First-principles data

ZrVC₂ (space group C2/m) / DFT-PBE / formation energy -0.56 eV per atom
SrAl₂HfO₆ (space group R32) / DFT-r2SCAN / formation energy -3.28 eV per atom
ZnAl₂Se₂Te₂ (space group C2) / DFT-r2SCAN (remark: doubtful: it includes the strain energy of another functional's geometry) / formation energy -0.76 eV per atom
AuCuSn₂ (space group P3m1) / DFT-PBE / formation energy -0.13 eV per atom
YSc3AlInN6 (space group Pmm2) / SevenNet-l3i5 (machine-learned potential) / formation energy -1.29 eV per atom
ZrNb₃O₈ (space group Cmmm) / DFT (LDA) / formation energy -3.05 eV per atom
fergusonite YTaO₄ (space group C2/c) / DFT-PBEsol / formation energy -3.34 eV per atom; vs measured: formation enthalpy = -2067 kJ/mol (powder, 298 K, oxide melt solution calorimetry)
PbSiCSn (space group Pmm2) / DFT-PBEsol / formation energy 0.40 eV per atom
CsCl-type TiAu / SevenNet-0 (machine-learned potential) / formation energy -0.39 eV per atom
Cr₃Mn₃Zn₂C₂ (space group P4mm) / DFT-PBEsol (remark: doubtful) / formation energy 0.04 eV per atom
CuInSn (space group I4mm) / rev-vdW-DF2 / formation energy 0.10 eV per atom
Sc₄Ga₃BN₈ (space group Pm) / rev-vdW-DF2 (remark: doubtful: it includes the strain energy of another functional's geometry) / formation energy -1.09 eV per atom